How well do first-principles methods describe C4H14N2O10Te2V2 (P21/c)?

### Volume
| source | value | notes |
|---|---|---|
| r2SCAN+U+rVV10 | 9.59 Å³/atom | calculated |
| lab | 9.90 Å³/atom | 100 K, diffraction |